First-principles data

formula & space group & system & method & remark & result & experiment \\
\hline
monoclinic yttrium pentaphosphide & No. 11 & uniaxial strain ∥ [010]: +1.6% & r2SCAN+D3(BJ)-ATM & - & energy relative to the unstrained cell 2.567 meV/atom; uniaxial stress, positive in tension 2.556 GPa & - \\
monoclinic AlGaSc₂N₄ & No. 10 & uniaxial strain ∥ [100]: -1% & DFT-PBEsol & - & energy relative to the unstrained cell 1.162 meV/atom; uniaxial stress, positive in tension -3.518 GPa & - \\
cubic MnTiBa₂O₆ & No. 225 & - & DFT-PBEsol & not the ground state & net moment 0.30 μB per atom & - \\
tetragonal AuPd₂Sc₃ & No. 123 & - & DFT (LDA) & - & volume 17.4 Å³ per atom & - \\
Cs3RbPd2Te2Se2 & P1 & - & PET-OMAD-S+D3(BJ) (machine-learned potential) & - & transverse speed of sound in a polycrystal 1.328 km/s; elastic Debye temperature 140.9 K & - \\
cubic NiIrZrMg & No. 216 & - & DFT-PBEsol & - & elastic constant C44 80.61 GPa; Poisson's ratio (Hill average) 0.373; longitudinal speed of sound in a polycrystal 4.744 km/s; transverse speed of sound in a polycrystal 2.136 km/s; elastic Debye temperature 287.4 K & - \\
trigonal silicon phosphide & No. 164 & (0001) in-plane biaxial strain of +2% & r2SCAN+rVV10 & - & volume 21.1 Å³ per atom & unstrained SiP (Cmc21): volume 20.64 Å³/atom (293 K, diffraction) \\
monoclinic Zn₂HgCdTe₄ & No. 8 & - & DFT-r2SCAN & without LO-TO splitting & top optical phonon 175 cm⁻¹ & - \\
Ga5Al2P3Sb4 & R3m & at 4.5 GPa & DFT-r2SCAN & - & theoretical band gap 0.00 eV & - \\
rhombohedral SrNa₂GeCl₆ & No. 146 & - & DD-r2SCANH & - & theoretical band gap 6.57 eV & - \\
trigonal Ga₃Cu₂ & No. 164 & constrained to the Cu₂Al₃ lattice & DFT (LDA) & - & theoretical band gap 0.00 eV & - \\
tetragonal Zn₂CdBeTe₄ & No. 115 & - & PET-OMat-S (machine-learned potential) & - & energy of formation -0.42 eV per atom & - \\
tetragonal La₂SrO₂F₄ & No. 139 & - & BLYP & - & hole mass (harmonic mean over directions) 5.615 m_e & - \\
trigonal InZn₃LaEu & No. 156 & - & MACE-MPA-0 (machine-learned potential) & - & volume 24.5 Å³ per atom & - \\
orthorhombic BiPbCaBa & No. 47 & - & rev-vdW-DF2 & - & lowest optical phonon at the zone centre (negative if imaginary) 41.74 cm⁻¹ & - \\
hexagonal SnHfScN & No. 187 & - & DFT (LDA) & doubtful: it includes the strain energy of another functional's geometry & energy of formation -1.45 eV per atom & - \\
monoclinic zirconium dioxide & No. 14 & - & DFT-PBEsol & - & static permittivity 20.5 & static permittivity 25 (monoclinic) \\
trigonal InSnPSe & No. 156 & - & PET-OMAD-S+D3(BJ) (machine-learned potential) & - & lowest optical phonon at the zone centre (negative if imaginary) 44.91 cm⁻¹ & - \\
trigonal AgScS₂ & No. 156 & - & DFT-HSE06 & - & theoretical band gap 2.62 eV & - \\
cubic ordered ZrGe₀.₂₅Sn₀.₇₅ & No. 215 & - & BLYP & - & theoretical band gap 0.00 eV & - \\
rhombohedral Au₄PdY & No. 160 & - & DFT-r2SCAN & - & density of states within about 0.2 eV of the Fermi level 0.473 states/eV per atom; Drude plasma energy (mean over directions) 4.148 eV; Drude plasma energy (in the basal plane) 4.407 eV; Drude plasma energy (along c) 3.573 eV; resistivity times mean free path, ρλ (mean over directions) 16.09 10⁻¹⁶ Ω m²; resistivity times mean free path, ρλ (in the basal plane) 14.68 10⁻¹⁶ Ω m² & - \\
monoclinic Au₃K₃H₄F₂ & No. 8 & - & DFT-HSE06 & - & theoretical smallest direct gap 3.745 eV & - \\
Al4Se3SH4 & P1 & - & rVV10 & doubtful: the cell and its end members may not have kept one structure & energy of mixing from AlSeH and AlSH in the P1 structure 3.588 meV/atom & - \\
w-BN & P63mc & +3.38% shear strain between [1-100] and [11-20] & MACE-MPA-0+D3(BJ) (machine-learned potential) & - & lowest optical phonon at the zone centre (negative if imaginary) 482.3 cm⁻¹ & - \\
Ru2NiAl3 & P-3m1 & - & SevenNet-0 (machine-learned potential) & without LO-TO splitting & top optical phonon 272 cm⁻¹ & - \\
InGa7Se6S2 & P3m1 & -1% uniaxial strain along [11-20] & r2SCAN+D3(BJ) & - & volume 24.2 Å³ per atom & - \\
tetragonal InFrO₂ & No. 122 & uniaxial strain ∥ [100]: -2% & r2SCAN+D3(BJ)-ATM & - & mean electronic relative permittivity 3.712; long-wavelength refractive index (mean over directions) 1.927 & - \\
monoclinic Li₂SrGeS₂Se₂ & No. 5 & (001) in-plane biaxial strain of +2% & DFT-PBEsol & without LO-TO splitting & top optical phonon 369 cm⁻¹ & - \\
rhombohedral ordered Mg₀.₈Zn₀.₂Se & No. 160 & P = 3 GPa & DFT-r2SCAN & - & static permittivity 6.9 & - \\
L12-ordered PtFe₃ & - & (110) in-plane biaxial strain of +2.4% & DFT-PBEsol & - & lowest optical phonon at the zone centre (negative if imaginary) 127.6 cm⁻¹ & - \\
triclinic SnAl₂Si₃O₁₁ & No. 1 & - & r2SCAN+D3(BJ) & - & mean electron mass 0.71 electron masses & - \\
cubic PtScLiSi & No. 216 & - & DFT-PBEsol & - & lowest optical phonon at the zone centre (negative if imaginary) 188.7 cm⁻¹; mean electronic relative permittivity 16.54; long-wavelength refractive index (mean over directions) 4.067; birefringence (extraordinary less ordinary index) 0.000 & - \\